According to r2SCAN+rVV10, SrBr2·H2O (#62) has a formation energy of -1.8 eV/atom. Experimentally, it has a formation enthalpy of -246.2 kcal/mol for SrBr2(H2O)1 (single crystal, 298 K).
According to r2SCAN meta-GGA, WMn2B4 (#71) has a formation energy of -0.4 eV/atom.
At the r2SCAN meta-GGA level, PdAsS (#198) shows a formation energy of -0.4 eV/atom.
At the r2SCAN meta-GGA level, V2MnSi6 (#21) shows a formation energy of -0.4 eV/atom.
According to r2SCAN meta-GGA, tetragonal LiMn2O4 has a formation energy of -2.1 eV/atom. In experiments on LiMn2O4 (Fd-3m), the formation enthalpy is -1381 kJ/mol, or -2.044 eV/atom (298 K).
According to r2SCAN meta-GGA, NbAs (I41md) has a formation energy of -0.8 eV/atom.
According to r2SCAN+U+rVV10, Sr2CuTeO6 (#87) has a formation energy of -2.1 eV/atom.
According to r2SCAN meta-GGA, ThNi2H6 (#191) has a formation energy of -0.4 eV/atom.
According to r2SCAN meta-GGA, La2O (R-3m) has a formation energy of -1.9 eV/atom.
At the r2SCAN meta-GGA level, elpasolite Cs2NaScF6 (#225) shows a formation energy of -3.6 eV/atom.
At the r2SCAN meta-GGA level, ScPd6Bi (P4/mmm) shows a formation energy of -0.6 eV/atom.
According to r2SCAN+U, Ba3FeNb2O9 (#164) has a formation energy of -3.1 eV/atom.
According to r2SCAN meta-GGA, Na3InF6 (P21/c) has a formation energy of -2.9 eV/atom.
At the r2SCAN meta-GGA level, CoAl3O6 (#146) shows a formation energy of -2.8 eV/atom.
At the HSE06 hybrid DFT level, PbBiSe2Br (#12) shows a formation energy of -0.6 eV/atom.
At the r2SCAN meta-GGA level, CaLuMn4Si4 (#123) shows a formation energy of -0.5 eV/atom.
At the PBE0 level, Li2MgSiS4 (#31) shows a formation energy of -1.3 eV/atom.
At the r2SCAN+rVV10 level, Bi3Sb2Te2 (#12) shows a formation energy of 0.0 eV/atom.
According to r2SCAN meta-GGA, CsCl-type ScIr has a formation energy of -1.1 eV/atom. As measured, it has a formation enthalpy of -179.4 kJ/mol (powder, direct synthesis calorimetry).
At the r2SCAN meta-GGA level, Mn8Ge (Fmmm) shows a formation energy of 0.0 eV/atom.
According to r2SCAN meta-GGA, Cu3NbO4 (#121) has a formation energy of -1.3 eV/atom.
At the r2SCAN meta-GGA level, Zr3NbC4 (R-3m) shows a formation energy of -0.9 eV/atom.
At the r2SCAN meta-GGA level, ZnAl2O4 spinel (#227) shows a formation energy of -2.9 eV/atom. In experiments on it, the formation enthalpy is -2071 kJ/mol (298 K).
At the r2SCAN meta-GGA level, TaAu4 (I4/m) shows a formation energy of 0.0 eV/atom.